Q: What does DFT-r2SCAN give for CsGdHgSe3 (Cmcm)?
A: The a is 4.307 Å, the lattice constant b is 16.107 Å and the cell length c is 11.180 Å.
When it is measured, a = 4.276, b = 15.877, c = 11.114 Å (153 K, diffraction, on the paper's own axes).

Task: estimate the revPBE result for C15 LaRh$_2$ (Fd$\bar{3}$m).
Answer: a 7.742 Å
Experiment gives it a = 7.646 Å (C15, X-ray diffraction).

Task: estimate the r2SCAN+D3 result for SbO$_2$ (antimony tetroxide) (Pna2$_1$).
Answer: a 5.434 Å, lattice constant b 4.815 Å and cell length c 11.802 Å
Experimentally, it has a = 5.444, b = 4.809, c = 11.769 Å (cervantite (orthorhombic), 300 K, powder XRD full-profile refinement, on the paper's own axes).

Q: What does r2SCAN0 give for monoclinic copper(II) fluoride (P2$_1$/c)?
A: The a is 3.290 Å, the lattice constant b is 4.523 Å, the cell length c is 5.314 Å and the unit-cell angle β is 121.29 degrees.
Experiment gives it a = 3.294, b = 4.568, c = 5.358 Å (4.2 K, neutron powder diffraction, on the paper's own axes).